| Crystal | Symmetry | Case | Theory | Result | lab value |
|---|---|---|---|---|---|
| rhombohedral SnGe$_4$Se$_5$ | R3m | - | revPBE | mean electron effective mass 0.27 m_e | - |
| NiAs-type CrTe | P63/mmc | no spin | PBEsol | volume 18.0 Å³/atom | CrTe (P63/mmc): volume = 21.31 Å³/atom (diffraction) |
| tetragonal GaH$_2$F | P4/mmm | - | SCAN | density of states within about 0.2 eV of the Fermi level 0.057 states/eV per atom | - |
| calcio-olivine (calcium orthosilicate) | - | -4.5% biaxial strain in the (001) plane, other dimensions held | r²SCAN | mean distance to the nearest neighbour 1.799 Å; shortest distance from Si to its first shell of neighbours 1.612 Å; longest distance from Si to its first shell of neighbours 1.640 Å | - |